Calculated properties

compound, space group, case, method, cell volume per atom [Å^3/atom], experiment
Cd₂Be₃S₄Te, "R3m, rhombohedral", -, DFT-PBE, 20.3, -
Hg₂Sn, "Fm-3m, cubic", -, DFT (LDA), 26.3, -
NiZnGe₂, "P-3m1, trigonal", -, DFT-PBEsol, 15.5, -
Ba₂SrTi₃O₉, "Amm2, orthorhombic", -, MACE-MPA-0+D3(BJ) (machine-learned potential), 12.7, -
NaLaZr2O6, I-42m, -2% biaxial strain in the (001) plane, DFT-PBE, 13.4, -
BaCaTi2O6, P4/mmm, -, DFT-PBEsol, 11.9, -
L12 Ni₃Fe, "Pm-3m, cubic", (001) plane strained biaxially by +3%, DFT-PBEsol, 10.8, unstrained Ni3Fe (Pm-3m): volume 11.14 Å³/atom (diffraction)
Ag₅CuSn₂, "Pmm2, orthorhombic", uniaxial [100] strain of -3%, SevenNet-l3i5 (machine-learned potential), 18.7, -
TaW₃S₈, "Cm, monoclinic", -, PBE+D3(BJ), 17.6, -
NbW₃S₈, "Imm2, orthorhombic", -, PBE+D3(BJ), 17.6, -
Cu3Au-type ScPt₃, -, -, CHGNet 0.3.0 (machine-learned potential), 16.3, volume 15.50 Å³/atom (diffraction)
Ga₂PBr, "R3m, rhombohedral", -, PET-OMAD-S+D3(BJ) (machine-learned potential), 24.2, -